Calculated properties

Formula & Symmetry & System & Method & Remark & Calculated bandgap energy [eV] & experiment \\
\hline
MoW2Ge2Si4 & Fmm2 & (100) slab, 4.6 Å film & DFT (r2SCAN) & - & 0.00 & - \\
Al4P3As & Cm & - & rSCAN & - & 1.79 & - \\
BST50 & Imm2 & - & r2SCANh & - & 3.21 & Ba0.5Sr0.5TiO3 (alloy, Pm-3m): optical gap 3.05 eV (film, spin-coated at 5500 rpm on Si, annealed at 850 C, Tauc plot from reflectance) \\
Zn3CdO4 & Amm2 & - & PBE0@PBE & - & 2.70 & Zn3CdO4 (alloy, P63mc): band gap 2.46 eV (film, near-band-edge luminescence) \\
AlGaSb2 & R3m & (11-20) slab, 6.6 Å film & DFT (PBE) & doubtful: the gap is so narrow that the bands may be crossed or inverted & 0.09 & - \\
ZnHgO2 & P3m1 & (11-20) slab, 3.4 Å film & PBE0+D3(BJ) & - & 4.10 & - \\
bismuth bromide & C2/m & - & r2SCAN+D3(BJ) & - & 3.02 & - \\
TiSiO4 & P2/c & (001) surface, 4.5 Å film & DFT (PBE) & - & 1.44 & - \\
AlAg & P-6m2 & - & AM05 & - & 0.00 & - \\
ScSbSTe2 & Cm & sheet, 2 layers & PBE+D3(BJ) & - & 0.00 & - \\
CuNa2O2 & Immm & (010) slab, 9.1 Å film & RPBE & - & 0.00 & - \\
tricopper silicide & I4/mmm & (100) slab, 5.4 Å film & DFT (PBE) & - & 0.00 & - \\
AlGa2Sb3 & P3m1 & - & HSE06@PBE & - & 0.85 & - \\
HfZrSSe3 & C2/m & - & HSEsol & - & 0.89 & - \\
wurtzite magnesium oxide & - & (10-10) slab, 14.3 Å film & DFT (PBEsol) & - & 2.88 & bulk MgO (Fm-3m): band gap 7.6 eV \\
ZnMg2S3 & P-3m1 & (11-20) slab, 5.4 Å film & PBE+D3 & - & 0.21 & - \\
zinc sulfide & P42/mnm & (001) slab, 3.8 Å film & HSE06@PBE & - & 4.37 & bulk ZnS (β (cubic)): band gap 3.6 eV (direct) \\
CaC2-type strontium carbide & - & (110) slab, 14.6 Å film & DFT (PBEsol) & - & 1.56 & - \\
HgZnCd2Mg2Te6 & C2 & - & hybrid DFT (HSE06) & - & 1.89 & - \\
Ta2W & P4/mmm & - & r2SCAN+rVV10 & - & 0.00 & - \\
Ge2ZrTiO8 & I-4 & - & DFT (PBEsol) & - & 2.68 & - \\
PtZrGe2 & Pmn21 & (100) slab, 8.2 Å film & DFT (r2SCAN) & - & 0.00 & - \\
AlIn2As3 & P3m1 & (11-20) slab, 8.4 Å film & HSE06@PBE & - & 1.73 & - \\
orthorhombic GeS & Pnma & sheet, 2 layers & PBE0@PBE & - & 2.94 & GeS (Pnma): band gap 1.6 eV (nanostructure, 60 layers, absorption edge) \\